Computed values

| formula | symmetry | method | theoretical bandgap [eV] | lab value |
|---|---|---|---|---|
| Ba2OTe | No. 129 | HSE06 | 2.61 | optical gap = 3.0 eV (approximate value) |
| HfW2O8 | P-3m1 | HSE06 | 5.31 | - |
| Mg4Co2GeO8 | No. 129 | r²SCAN+U | 3.38 | - |
| ZrTiB4 | P6/mmm | GGA-PBE | 0.00 | - |
| AgCo3CrSe5 | R3m | r²SCAN | 0.33 | - |
| Mg4Bi3 | I-43d | r²SCAN+rVV10 | 0.00 | - |
| LaCuZnAs2 | No. 156 | HSE06 | 0.46 | - |
| CsZn2AlS4 | No. 46 | GGA-PBE | 3.24 | - |
| K3AlF6 | Fm-3m | HSE06 | 8.71 | - |
| Rb2LiLuF6 | No. 225 | r²SCAN0 | 10.51 | - |
| Hg2PuF8 | C2 | r²SCAN | 1.68 | - |
| monoclinic CsSnCl3 | - | HSE06 | 3.61 | optical gap = 3.33 eV (at room temperature, by UV-visible absorption spectroscopy, on a powder) |
| Hf2Ni2Sn | No. 40 | r²SCAN | 0.00 | - |
| BaMgTiO4 | No. 82 | HSE06 | 6.08 | - |
| CsNbI4Cl2 | Cm | HSEsol | 1.36 | - |
| Y2BeO4 | No. 62 | HSE06 | 5.77 | - |